Calculated properties

| crystal | space group | case | functional | remark | cell volume per atom [Å³ per atom] | experiment |
|---|---|---|---|---|---|---|
| marcasite FeTe2 | Pnnm | at 4.5 GPa | MS2 | - | 19.8 | FeTe2 (Pnnm) at ambient pressure: volume = 21.44 Å³/atom (diffraction) |
| ordered LiIn$_{0.5}$Ga$_{0.5}$Te$_2$ | I-4, tetragonal | pressurized to 8 GPa | GGA-PBEsol | - | 25.5 | - |
| ordered Ga$_{0.5}$Al$_{0.5}$As$_{0.5}$Sb$_{0.5}$ | Pmm2, orthorhombic | - | PET-OMAD-S (machine-learned potential) | - | 25.7 | - |
| HfScSi | Ima2, orthorhombic | - | r2SCAN meta-GGA | - | 19.2 | - |
| Ga$_2$S$_2$Se$_2$Zn | C2, monoclinic | - | r2SCAN meta-GGA | - | 22.4 | - |
| Bi$_2$Li$_2$O$_2$SSe | P4mm, tetragonal | - | rVV10 | - | 17.7 | - |
| Cd$_2$SSe$_2$Sn | P3m1, trigonal | - | PET-MAD-S 1.6 (machine-learned potential) | - | 23.4 | - |
| Sc3GaAl2N6 | P3m1 | - | SCAN+rVV10 | - | 12.5 | - |
| AlGa$_5$InSb$_7$ | R3m, rhombohedral | - | DFT-LDA | - | 28.7 | - |
| KNaO$_4$Os | I-4, tetragonal | - | MACE-MPA-0 (machine-learned potential) | doubtful: it relaxed to a cell whose proportions differ from the given one's by over 8% | 20.9 | - |
| tantalum monophosphide (TaP) | I4$_1$md, tetragonal | (001) biaxial strain, ε = +0.8% | GGA-PBEsol | - | 15.6 | - |
| GeLaNi$_2$ | R-3m, rhombohedral | - | vdW-DF2 | - | 19.8 | - |
| xenon(II) fluoride (XeF$_2$) | I4/mmm, tetragonal | - | r²SCAN+D3(BJ) | - | 20.9 | - |
| Al$_6$P$_5$Sb | P3m1, trigonal | - | PET-OMat-S (machine-learned potential) | - | 22.2 | - |
| Ge5Si2C | Cmm2 | at 12 GPa | r2SCAN meta-GGA | - | 17.0 | - |
| LaPd$_2$Sn | R-3m, rhombohedral | - | r2SCAN meta-GGA | - | 22.5 | - |
| K$_2$OSe$_5$Sn$_2$ | P1, triclinic | - | r2SCAN meta-GGA | - | 30.6 | - |
| Al$_7$As$_3$P$_2$Sb$_2$ | R3m, rhombohedral | (10-10) biaxial strain, ε = +1.5% | r2SCAN meta-GGA | - | 24.4 | - |
| BaSrCu3O5 | Amm2 | - | r2SCAN meta-GGA | - | 14.1 | - |
| CoGaIrZn | F-43m, cubic | - | MS-PBEl | - | 12.7 | - |
| Cu$_2$La$_3$ | Fmmm, orthorhombic | - | HSE12s | - | 28.4 | - |
| ordered LiMg$_{0.5}$Zn$_{0.5}$H$_3$ | R3, rhombohedral | - | PBEsol+D3 | - | 8.5 | - |
| ordered In$_{0.5}$Al$_{0.25}$Ga$_{0.25}$P$_{0.5}$Sb$_{0.5}$ | Cm, monoclinic | - | DFT-LDA | - | 26.5 | - |
| BePb$_3$S$_2$Te$_2$ | R3m, rhombohedral | - | PET-OMat-S (machine-learned potential) | - | 34.0 | - |